With r2SCAN+D4, we obtain for M-fergusonite SmNbO$_{4}$ a unit-cell edge length a of 7.185 angstrom, a lattice constant b of 11.165 angstrom, a unit-cell parameter c of 5.140 angstrom and an interaxial angle β of 131.61 °. When it is measured, b = 11.18 Å (powder XRD, on the paper's own axes). With PBEsol, we obtain for Cs2Hg3I8 (Cm) a unit-cell edge length a of 7.341 angstrom, a lattice constant b of 21.870 angstrom, a unit-cell parameter c of 7.699 angstrom and an interaxial angle β of 109.63 °.